Calculated properties

At the SevenNet-l3i5 (machine-learned potential) level, Bi2FeAlO6 (P4/mmm) shows a cell volume per atom of 11 Å³/atom.
According to PET-MAD-S 1.6 (machine-learned potential), YSc2In2N5 (Imm2) has a cell volume per atom of 12 Å³/atom.
According to r²SCAN+rVV10, rorisite (CaFCl) (under 2.5 GPa) has a cell volume per atom of 16 Å³/atom. Experiment gives CaFCl (P4/nmm) at ambient pressure a volume of 17.23 Å³/atom (diffraction).
According to r²SCAN+D3(BJ), SnPtSe4 (P2/m) (-0.5% biaxial strain in the (100) plane) has a cell volume per atom of 24 Å³/atom.
At the PET-OMAD-S+D3(BJ) (machine-learned potential) level, Sn2SSe3 (Pm) (+2.4% [001] uniaxial strain) shows a cell volume per atom of 23 Å³/atom.
At the GGA-PBEsol level, spinel copper(II) gallate (Fd-3m) shows a cell volume per atom of 10 Å³/atom.
At the MACE-MPA-0 (machine-learned potential) level, inverse spinel magnesium gallate (Imma) (-2.4% [010] uniaxial strain) shows a cell volume per atom of 10 Å³/atom.
At the GGA-PBE level, alpha-germanium telluride (biaxially strained by +1.6% in the (0001) plane) shows a cell volume per atom of 28 Å³/atom. In experiments on unstrained GeTe (Fm-3m), the volume is 27.16 Å³/atom (diffraction).
According to rev-vdW-DF2, hafnium diselenide (HfSe2) (Pa-3) has a cell volume per atom of 24 Å³/atom.
At the GGA-PBEsol level, HfS2 (P42/mnm) (remark: doubtful) shows a cell volume per atom of 22 Å³/atom.
At the GGA-PBE level, Na3AsP2H18 (P-3m1) (biaxially strained by +1.5% in the (10-10) plane) shows a cell volume per atom of 9 Å³/atom.
At the PBE+D3(BJ) level, Hg2BiBr (R-3m) shows a cell volume per atom of 30 Å³/atom.
At the PET-OMAD-S (machine-learned potential) level, Na6GeTe (Pmmm) shows a cell volume per atom of 37 Å³/atom.
At the GGA-PBEsol level, Zr2CuSe4 (Fd-3m) (biaxially strained by -0.5% in the (110) plane) shows a cell volume per atom of 22 Å³/atom.
According to GGA-PBE, KLi2AuO2 (I4mm) (+1.5% uniaxial strain along [110]) has a cell volume per atom of 15 Å³/atom.
According to GGA-PBE, rutile tungsten dioxide has a cell volume per atom of 11 Å³/atom. In experiments on WO2 (P21/c), the volume is 11.09 Å³/atom (diffraction).
At the GGA-PBEsol level, Cs2CuBiBr6 (Fm-3m) shows a cell volume per atom of 33 Å³/atom.
At the PET-MAD-S 1.6 (machine-learned potential) level, Ti2SiGe (C2/m) (-1.2% biaxial strain in the (001) plane) shows a cell volume per atom of 15 Å³/atom.
According to GGA-PBE, In2Ga2NAs3 (Pm) (biaxially strained by +1% in the (100) plane) has a cell volume per atom of 23 Å³/atom.
According to r2SCAN meta-GGA, Bi3Sb (Pm) has a cell volume per atom of 36 Å³/atom.
At the rigid-ion Morse (force field) level, manganese titanate-II (biaxially strained by +3% in the (0001) plane) shows a cell volume per atom of 11 Å³/atom. As measured, unstrained MnTiO3 (R-3) has a volume of 10.89 Å³/atom (diffraction).
At the GFN1-xTB (tight binding) level, SnC8Si (P1) (ordered P1 structure with 60% unlike-atom pairs) shows a cell volume per atom of 8 Å³/atom.
At the GGA-PBEsol level, rocksalt indium nitride (Fm-3m) (biaxially strained by +1.5% in the (001) plane) shows a cell volume per atom of 13 Å³/atom. In experiments on unstrained InN (P63mc), the volume is 15.39 Å³/atom (diffraction).
According to DFT-LDA, AgBiNCl (R3m) has a cell volume per atom of 19 Å³/atom.
At the PET-OMAD-S (machine-learned potential) level, Li3Ag3Sn2 (Pmm2) (biaxially strained by -1% in the (001) plane) shows a cell volume per atom of 17 Å³/atom.
According to GGA-PBE, InBSb2 (R3m) (at 2 GPa) has a cell volume per atom of 24 Å³/atom.
At the r2SCAN meta-GGA level, MoSTe (F-43m) shows a cell volume per atom of 23 Å³/atom.
According to r2SCAN meta-GGA, C15 MgZn2 (Fd-3m) (biaxially strained by -3% in the (001) plane) has a cell volume per atom of 15 Å³/atom. When unstrained MgZn2 (P63/mmc) is measured, the volume is 16.23 Å³/atom (diffraction).
At the PBE+D3(BJ) level, CuPt-ordered GaAlAs2 (R3m) shows a cell volume per atom of 23 Å³/atom.
According to DFT-LDA, antimony (Sb) (Pm-3m) has a cell volume per atom of 28 Å³/atom. As measured, it has a volume of 31.55 Å³/atom (diffraction).
At the Stillinger-Weber (force field) level, wurtzite cadmium sulfide (P6_3mc) (biaxially strained by -1.2% in the (0001) plane) shows a cell volume per atom of 24 Å³/atom. In experiments on unstrained CdS (P63mc), the volume is 25.12 Å³/atom (diffraction).
At the optB86b-vdW level, VWGe2Si2 (P4/mmm) (biaxially strained by -2% in the (001) plane) shows a cell volume per atom of 14 Å³/atom.